Computed values

vanadium disulfide (VS₂) in P3̄m1, ε_biax = +3.6% in the (0001) plane / PBE+D3(BJ) / ε_⊥ (normal to the (0001) plane) -2.242 %
B3 aluminium phosphide / PBE+D4 / ⟨ε_∞⟩ 8.142 / long-wavelength index of refraction (isotropic average) 2.853 / n_e − n_o 0.000; vs lab value: electronic permittivity 7.54, refractive index 3 (zincblende, 300 K)
L12 Pt₃In in Pm3̄m / PET-MAD-S 1.6 (machine-learned potential) / arithmetic mean of the Voigt and Reuss shear moduli 63.84 GPa / aggregate Young's modulus Y (VRH) 171.1 GPa / elastic constant C11 241.4 GPa / elastic constant C12 147.0 GPa / elastic constant C44 78.15 GPa / Poisson's ratio (Voigt–Reuss–Hill average) 0.340
TaMnRhAl in F4̄3m / PET-OMat-S (machine-learned potential) / arithmetic mean of the Voigt and Reuss shear moduli 117.7 GPa / aggregate Young's modulus Y (VRH) 297.6 GPa / elastic constant C11 373.9 GPa / elastic constant C12 127.8 GPa / elastic constant C44 114.3 GPa / Poisson's ratio (Voigt–Reuss–Hill average) 0.264
KLiTe in P4/nmm / r2SCAN+D3(BJ) / electron effective mass 0.27 m_e
ZrSnS₄ in P2/m, at p = 1 GPa / HSE06 / computed electronic band gap 0.36 eV
Co₃Pt₂Cu₃Al₈ in Pmm2, ε_biax = +2.4% in the (001) plane / vdW-DF-C09 (remark: doubtful: the smearing may have much effect on the result) / spin polarization near the Fermi level -1.17 % / maximum site-projected spin moment 0.335 Bohr magnetons
zinc-blende copper iodide / GW (G₀W₀@PBEsol) / computed electronic band gap 1.91 eV; vs lab value: band gap 3.1 eV (zincblende)
VN in Fm-3m, at 9 GPa / LAK / volume per atom 8.7 A^3/atom; vs lab value: VN (Fm-3m) at ambient pressure: volume 8.82 Å³/atom (293 K, diffraction)
TlGaAs₂ in P4/mmm / SCAN (remark: doubtful: it relaxed to a cell whose proportions differ from the given one's by over 8%) / volume per atom 22.1 A^3/atom
Al₂NbC₃ in Immm / PET-OMAD-S (machine-learned potential) / bulk elastic modulus 219 GPa
MgAgInSn in F4̄3m, keeping the MgAgHgSn lattice / revPBE+D3(BJ) / density of states N(E) averaged over approximately E_F ± 0.2 eV 0.350 states/eV per atom / mean Fermi velocity ⟨v_F⟩ 8.913 10⁵ m/s
Sn₃SiGe₄ in P4̄3m, ε_biax = -0.8% in the (001) plane / PBE / volume per atom 27.4 A^3/atom
low quartz (silicon dioxide), ε_biax = +2.4% in the (0001) plane / Tersoff (force field) / volume per atom 14.0 A^3/atom; vs lab value: unstrained SiO2 (P3221): volume 12.55 Å³/atom (diffraction)
Sr₂ZrSnO₆ in Fm3̄m / PBEsol / heat of formation -2.86 eV per atom
Cs₂PbSnBr₆ in P4/mmm, ordered, space group P4/mmm, 33% unlike pairs / PBEsol / volume per atom 39.5 A^3/atom
Ge₂BiSbTeSe₄ in Cm, ε_biax = -2.4% in the (100) plane / PET-OMat-S (machine-learned potential) / volume per atom 28.7 A^3/atom
Ta₂PdS₆ in C2/m, uniaxial strain ε = +3% along [010] / PBE+D3(BJ) / maximum first-shell Ta–neighbour separation r_max 2.587 angstrom / strain averaged over the two transverse directions -0.588 %
CdHgBr₄ in P4̄m2, ε_biax = -0.75% in the (001) plane / PET-MAD-S 1.6+D3(BJ) (machine-learned potential) / volume per atom 32.5 A^3/atom
zinc-blende indium(III) phosphide in F4̄3m, ε_biax = +1% in the (001) plane / GFN1-xTB (tight binding) / E_strained − E_unstrained 1.270 meV per atom / mean biaxial stress (tension positive) 0.763 GPa
TiTaAl₂ in Cmmm / PBEsol / density of states N(E) averaged over approximately E_F ± 0.2 eV 0.617 states/eV per atom / mean Fermi velocity ⟨v_F⟩ 4.396 10⁵ m/s / unscreened plasma energy averaged over polarisation directions 5.224 eV / orientation-averaged ρλ product 9.684 10⁻¹⁶ Ω m²
ZrTiN₂Cl₂ in Pmm2 / LDA (remark: doubtful) / m_h* (harmonic average over directions) 0.443 m_e
MnRu3 in P63/mmc / r²SCAN / density of states N(E) averaged over approximately E_F ± 0.2 eV 0.900 states/eV per atom
hafnium orthosilicate (HfSiO₄) in R3̄m / r²SCAN / electron effective mass 0.87 m_e
1T-tin(IV) selenide / PBE0@PBE / computed minimum direct band gap 2.070 eV; vs lab value: smallest direct gap 1.62 eV (CdI2 type (C6), direct transition, optical absorption)
Al₂PSb in P3m1 / HSEsol / computed electronic band gap 0.82 eV
Li₂TiTa in Pmm2, keeping the Li₂ScTa lattice / PBEsol / avg. NN distance r_NN 2.747 angstrom / avg. NN distance at the Ti site (12 neighbors) 2.993 angstrom
La₂YScO₆ in P3m1 / PBE / volume per atom 14.7 A^3/atom
BiSbSeTe₂, 2D sheet, +1.5% in-plane uniaxial strain perpendicular to the shortest lattice vector / PBE0@PBE / E_vac − E_VBM 5.79 eV
NiRu in P4/mmm / PBEsol / heat of formation 0.16 eV per atom
β-Pb3P2O8 in R-3m, +3% biaxial strain in the (11-20) plane / rev-vdW-DF2 / E_strained − E_unstrained 4.222 meV per atom / mean biaxial stress (tension positive) 1.758 GPa
HfNbN₂ in P6̄m2, keeping the HfMoN₂ lattice / PBE / avg. NN distance r_NN 2.100 angstrom / avg. NN distance at the Nb site (5 neighbors) 2.147 angstrom